## GaAl2Co2Si (Imma)
GGA-PBEsol results
volume: 13.4 Å³/atom

## Cu2YSi (P63/mmc)
GGA-PBEsol results
lowest optical phonon at the zone centre (negative if imaginary): 104.2 cm⁻¹
resistivity from phonons at 300 K (in the basal plane): 21.70 μΩ cm
resistivity from phonons at 300 K (along c): 66.23 μΩ cm
electron-phonon coupling constant λ: 0.591
electrons' mean free path at 300 K: 6.053 nm

## Ca2PbSb2 (Immm)
GGA-PBEsol results
calculated band gap: 0.00 eV

## HgO (R3m)
GGA-PBEsol results
volume: 17.2 Å³/atom
expt.: HgO (Imm2): volume 16.13 Å³/atom (diffraction)

## Pt2PdSi (Fmmm)
GGA-PBEsol results
formation energy: -0.57 eV/atom

## Mn2SrNAs (Cmcm)
SOGGA results
largest spin moment on one atom: 2.490 μB

## Sn3SiGe3C3 (Cm)
r²SCAN results
density of states within about 0.4 eV of the Fermi level: 0.190 states/eV per atom
highest zone-centre vibration of the computed cell: 680.9 cm⁻¹

## MgZr4SiC2 (P-6m2)
GGA-PBEsol results
lowest optical phonon at the zone centre (negative if imaginary): 57.69 cm⁻¹

## Rb2Mg2SbBi (P4mm)
HSE results
formation energy: -0.62 eV/atom

## Al4Pt2RhCu (P4mm)
SOGGA11 results
volume: 14.1 Å³/atom

## In5Ge (Cmmm)
r²SCAN results
density of states within about 0.2 eV of the Fermi level: 0.453 states/eV per atom
Drude plasma energy (mean over directions): 8.275 eV
resistivity times mean free path, ρλ (mean over directions): 9.116 10⁻¹⁶ Ω m²

## Al3ZnSc3Ge2 (P-62m)
r²SCAN results
resistivity at 300 K: 42.3 μΩ cm